Calculated properties

When unstrained BeO (P63mc) is measured, the band gap is 10.59 eV (ground-state structure, not zinc-blende; at Γ). B3PW91 gives wurtzite beryllium oxide (uniaxial strain ∥ [0001]: -1.5%) a calculated band gap of 9.9 eV.

WC predicts that Lu₂Si₂Se₇ (C2/m) has a calculated band gap of 0.3 eV.

Experimentally, RuGe (B20 cubic, P213) has a band gap of 0.15 eV (ceramic, electrical resistivity). HISS predicts that RuGe (P6/mmm) has a calculated band gap of 0.0 eV.

HSE12s+SOC gives CaBaSb (P4/nmm) a calculated band gap of 0.0 eV.

HSE06 gives PdBaH₆ (R3̄m) a calculated band gap of 3.1 eV.

HSE06 gives La4Cu3Zn (P4/mmm) (at 8 GPa) a calculated band gap of 0.0 eV.

As measured, LaYS3 (P21/m) has a band gap of 2.0 eV (at an unstated temperature). DD-RSH-CAM gives LaYS₃ (lanthanum yttrium sulfide) (Cmcm) a calculated band gap of 1.9 eV.

HSE06 predicts that Ru2ZnAl3 (Cmmm) (on the lattice of Ru2AuAl3) has a calculated band gap of 0.0 eV.

HSE06 gives CdHgO2 (I-42d) a calculated band gap of 0.0 eV.

rMGGAC predicts that Al4PAs2Sb (I-42m) (+3% uniaxial strain along [100], other dimensions held) has a calculated band gap of 1.9 eV.

WC gives ZnZrTa (Cmme) (on the lattice of MgZrTa) a calculated band gap of 0.0 eV.

SOGGA predicts that SeO₂ (selenium dioxide) (Fdd2) has a calculated band gap of 2.5 eV.